With DFT (r2SCAN), we obtain for CeReC2 (space group Pnma) an atomic volume of 13.1 Å³ per atom.
Calculations on Cr3MoS6 (space group R-3) with DFT (r2SCAN) yield an atomic volume of 17.7 Å³ per atom.
Calculations on hexagonal perovskite Ba3LaRu2O9 with DFT (r2SCAN) yield an atomic volume of 15.5 Å³ per atom.
With r²SCAN+U+rVV10, we obtain for cotunnite-type MnF2 an atomic volume of 10.6 Å³ per atom. Experiment gives MnF2 (P42/mnm) a volume of 13.11 Å³/atom (diffraction).
With DFT (PBE), we obtain for Ca5La2C (space group R-3m) an atomic volume of 36.3 Å³ per atom.
With r²SCAN+rVV10, we obtain for NaSnS2 (space group R-3m) an atomic volume of 21.6 Å³ per atom.
With DFT (r2SCAN), we obtain for KZnScTe3 (space group Cmcm) an atomic volume of 31.4 Å³ per atom.
Calculations on SnP2S6 (space group R3) with DFT (PBE) yield an atomic volume of 27.3 Å³ per atom.